Calculated properties

DFT (PBE) predicts that Ge substituting for P (next to 1 Al, 2 Ga and 1 In) in InGaAl2P4 (space group Pm) (12.5% Ge) has a calculated largest Eg near the Fermi energy of 0.573 eV and a calculated energy separation between the highest filled and lowest empty states of 0.000 eV. vdW-DF-C09 gives a neutral indium monovacancy (V_In) (site 2 of 2) in trigonal In2AlP3 (space group P3m1) (relative to the pure elements, supercell of 24 atoms) (remark: doubtful) a defect formation energy of 3.72 eV. DFT (PBEsol) gives the (10-10) surface of L11 NiCu (space group R-3m) (4.3 Å film) a net magnetic moment μ of 0.24 μ_B/atom. DFT (PBE) predicts that a neutral Sb-on-In antisite in GaInSb2 (space group P3m1) (36-atom cell) (remark: doubtful) has a total spin moment ms of the cell of 0.253 Bohr magnetons and a maximum spin magnetic moment on a single atom of 0.033 Bohr magnetons. DFT (LDA) gives orthorhombic MnPBr(100) (space group Pca2_1) (8.8 Å thick film) (remark: not the ground state) a work function Φ of 6.04 eV. DFT (LDA) gives a substitutional bromine impurity at the sulfur site (Br_S) (site 2 of 3) in monoclinic TiSn3S4Se4 (space group Cm) (substituted fraction x = 1/8) a calculated energy separation between the highest filled and lowest empty states of 0.000 eV. MACE-MPA-0 (machine-learned potential) predicts that GaAl4P4As (space group Cm) has a Debye temperature ΘD from the average sound velocity of 458.3 K. MS2 gives a substitutional titanium impurity at the tantalum site (Ti_Ta) (site 2 of 2) in monoclinic YLuTa2O8 (space group P2) (substituted fraction x = 1/4) (remark: doubtful: it includes the strain energy of another functional's geometry) a ΔE_sub of 2.14 eV. As measured, BaTiO3 (Pm-3m) has a volume of 12.86 Å³/atom (diffraction). PBEsol+U predicts that cubic BaTiO3 (space group Pm-3m) has an average volume per atom of 12.8 A^3/atom. PBE+rVV10L predicts that a sheet of In3Al2GaSe6 (remark: doubtful: it includes the strain energy of another functional's geometry) has a ΔE_mix vs. isostructural 2D InGaSe2 and 2D InAlSe2 of -9.260 meV atom⁻¹. DFT (PBEsol) predicts that a neutral aluminum monovacancy (V_Al) (6-fold site) in monoclinic InGaAl2O6 (space group Cm) (relative to the pure elements, supercell of 30 atoms) has a defect formation energy of 12.35 eV. HSE06@PBE predicts that Hf2SiGeO8 (space group Immm) has a calculated Eg of 3.48 eV. DFT (PBEsol) predicts that monoclinic Al3PAsSb (space group Cm) has an average volume per atom of 24.0 A^3/atom. DFT (r2SCAN) gives a neutral Cd-on-Sn antisite in Cd2SnS3 (space group P-3m1) (24-atom cell, from the pure elements) a defect formation energy of -0.70 eV. HSE06@PBE gives a sheet of Sb2S3 (space group R-3m) (3 layers) an ionisation energy of 5.70 eV. MACE-MPA-0 (machine-learned potential) gives a neutral Ta-on-Nb antisite (site 2 of 2) in TiNb2TaC4 (space group P2/m) (32-atom cell, from the pure elements) a defect formation energy of -0.25 eV. DFT (PBEsol) gives hexagonal Nb5C2N3 (space group P-6m2) a K0 of 314 GPa. PET-MAD-S 1.6 (machine-learned potential) predicts that trigonal Y6Cd2AlGaS14 (space group P3) has a K0 of 57 GPa. LAK predicts that a substitutional aluminum impurity at the germanium site (Al_Ge) in hexagonal Hf5Ge3 (space group P6_3/mcm) (16.7% Al-doped) has an electronic DOS in a window of about ±0.4 eV centered on the Fermi energy of 0.468 states/eV per atom. Experimentally, SrTiO3 (cubic perovskite, Pm-3m) has an ionisation energy of 7.5 eV ((001) face, photoelectron spectroscopy). DFT (PBE) predicts that tetragonal SrTiO3(100) (space group I4/mcm) (5.5 Å thick film) has an ionisation energy of 5.49 eV. Experiment gives Ag (Fm-3m) a work function of 4.26 eV (pure bulk). DFT (r2SCAN) gives the (0001) surface of hcp Ag (space group P63/mmc) (14.4 Å film) a work function Φ of 4.38 eV. revPBE gives Br substituting for Se in Cd2HgSeTe2 (space group P3m1) (1 in 4) (remark: doubtful: it includes the strain energy of another functional's geometry) a ΔE_sub of 0.34 eV. MACE-MPA-0 (machine-learned potential) gives a substitutional iron impurity at the palladium site (Fe_Pd) in rhombohedral PdAu (space group R-3m) (substituted fraction x = 1/16) a ΔE_sub of 0.18 eV. DFT (PBE) gives Zn substituting for Ag in delafossite AgCrO2 (space group R-3m) (1 in 7) (remark: not the ground state) a total spin moment ms of the cell of 20 Bohr magnetons and a maximum spin magnetic moment on a single atom of 2.798 Bohr magnetons. MACE-MPA-0 (machine-learned potential) gives Ag substituting for Mg (next to 1 S and 3 Se) in Mg2Cd4S5Se (space group P3m1) (1 in 6) a ΔE_sub of 2.77 eV. DFT (LDA) gives a neutral titanium monovacancy (V_Ti) in beta-TiCl3 (space group P6_3/mcm) (24-atom supercell, Ti-rich conditions) (remark: doubtful: it includes the strain energy of another functional's geometry) a defect formation energy of 2.88 eV. HSE06@PBE gives monoclinic Li4H8O4Br3Cl (space group Pm) a calculated Eg of 5.89 eV. DFT (r2SCAN) predicts that a substitutional yttrium impurity at the strontium site (Y_Sr) in tetragonal SrPd2Ge2 (space group I4/mmm) (substituted fraction x = 1/5) has a ΔE_sub of -0.33 eV. Experiment gives Ti (phase not stated) a mean surface energy of 1.69 J/m² (at the melting point). DFT (PBE) gives omega-Ti(11-20) (11.4 Å thick film) a surface energy γ of 2.06 J m⁻². DFT (PBEsol) gives WC-type TaN(11-20) (10.2 Å thick film) an electronic DOS in a window of about ±0.2 eV centered on the Fermi energy of 0.417 states/eV per atom. DFT (PBEsol) gives tetragonal ScGe2NbO8 (space group I-4m2) a mean high-frequency relative permittivity of 5.060, a directionally averaged long-wavelength refractive index of 2.249 and an extraordinary minus ordinary refractive index of 0.129. DFT (PBEsol) predicts that the (001) surface of FeB (space group Pnma) (9.9 Å film) has an average nearest-neighbor distance ⟨dNN⟩ of 1.914 Å, a geometric slab thickness excluding atomic radii of 8.889 Å and a closest atom–atom distance of 1.685 Å.